## silicon monotelluride (Cmc2₁, #36), light: sun, lifetime: 1, gap: HSE06, bands: semilocal
HSE06, with r²SCAN's spin-orbit correction results
computed bandgap of the PV cell absorber: 0.93 eV
experiment: SiTe (amorphous): optical gap 1.24 eV (mobility edge to mobility edge transition, pump-probe reflectivity)

## lithium niobite (P6₃/mmc, #194), light: 638, lifetime: 1, gap: G0W0, bands: semilocal
G0W0@r²SCAN, with r²SCAN's spin-orbit correction results
computed bandgap of the PV cell absorber: 2.41 eV

## orthorhombic SiAs2 (Pbam)
HSE06, with r²SCAN's spin-orbit correction results
computed bandgap of the PV cell absorber: 1.50 eV

## Ga2SeS (P-3m1)
HSE06, with r²SCAN's spin-orbit correction results
computed bandgap of the PV cell absorber: 2.12 eV

## TiSn7O16 (Immm)
HSE06, with r²SCAN's spin-orbit correction results
computed bandgap of the PV cell absorber: 3.39 eV

## S₃TaTl (Pnma, #62)
HSE06, with r²SCAN's spin-orbit correction results
computed bandgap of the PV cell absorber: 0.73 eV
experiment: optical gap 0.78 eV (at an unstated temperature)

## ErZnAsO (P4/nmm)
HSE06, without spin-orbit coupling results
remark: 4f levels left out
computed bandgap of the PV cell absorber: 1.74 eV

## InAl4Sb5 (I-4), light: sun, lifetime: 1, gap: HSE06, bands: semilocal
HSE06, with r²SCAN's spin-orbit correction results
computed bandgap of the PV cell absorber: 1.53 eV

## CsCu₂Te₆Y₃ (C2/m, #12)
HSE06, with r²SCAN's spin-orbit correction results
computed bandgap of the PV cell absorber: 0.99 eV

## silicon monoselenide (Cmc2₁, #36), light: sun, lifetime: 1, gap: HSE06, bands: semilocal
HSE06, with r²SCAN's spin-orbit correction results
computed bandgap of the PV cell absorber: 0.90 eV

## HP-bismuth sesquioxide
HSE06, with r²SCAN's spin-orbit correction results
computed bandgap of the PV cell absorber: 2.61 eV
experiment: Bi2O3 (phase not stated): band gap 2.8 eV (300 K, direct)

## AsOYZn (P4/nmm, #129)
HSE06, with r²SCAN's spin-orbit correction results
computed bandgap of the PV cell absorber: 1.72 eV
experiment: band gap 1.9 eV (optical)

## InScTe₃ (Cmc2₁, #36)
HSE06, with r²SCAN's spin-orbit correction results
computed bandgap of the PV cell absorber: 0.90 eV

## Be₂Te₃Zn (Imm2, #44), light: lamp, lifetime: 1, gap: HSE06, bands: semilocal
HSE06, with r²SCAN's spin-orbit correction results
computed bandgap of the PV cell absorber: 2.42 eV

## LaPS (Pnma, #62)
HSE06, with r²SCAN's spin-orbit correction results
computed bandgap of the PV cell absorber: 0.77 eV

## ordered Ge₀.₁₂₅Si₀.₈₇₅ (P-43m, #215)
HSE06, with r²SCAN's spin-orbit correction results
computed bandgap of the PV cell absorber: 0.93 eV

## icosahedral boron arsenide (B₆As)
HSE06, with r²SCAN's spin-orbit correction results
computed bandgap of the PV cell absorber: 3.40 eV
experiment: band gap 3.37 eV (294 K, photoluminescence)

## AsInSe (Pnma, #62)
HSE06, with r²SCAN's spin-orbit correction results
computed bandgap of the PV cell absorber: 1.24 eV

## ordered GeSe₀.₈S₀.₂ (R3m, #160), light: sun, lifetime: 1, gap: HSE06, bands: semilocal
HSE06, with r²SCAN's spin-orbit correction results
computed bandgap of the PV cell absorber: 0.56 eV

## P₂S₆Sn (R3, #146), light: sun, lifetime: 1, gap: HSE06, bands: semilocal, shift: -0.39
HSE06, with r²SCAN's spin-orbit correction and a shift set by hand results
remark: with an input set by hand
computed bandgap of the PV cell absorber: 1.77 eV
experiment: band gap 2.3 eV (layered rhombohedral R3, single crystal, UV-Vis-NIR transmission)

## AlAsCdSe (R3m, #160)
HSE06, with r²SCAN's spin-orbit correction results
computed bandgap of the PV cell absorber: 1.84 eV

## Ba₃O₆Y₂ (I4/mmm, #139)
HSE06, with r²SCAN's spin-orbit correction results
computed bandgap of the PV cell absorber: 3.99 eV

## orthorhombic zinc tin nitride (Pna2₁, #33), light: lamp, lifetime: 1, gap: HSE06, bands: semilocal, shift: -0.14
HSE06, with r²SCAN's spin-orbit correction and a shift set by hand results
remark: with an input set by hand
computed bandgap of the PV cell absorber: 1.22 eV

## Mg3MoN4 (Pmn21)
HSE06, with r²SCAN's spin-orbit correction results
computed bandgap of the PV cell absorber: 4.24 eV

## Ag₂BeSiTe₄ (I-4, #82)
HSE06, with r²SCAN's spin-orbit correction results
computed bandgap of the PV cell absorber: 1.54 eV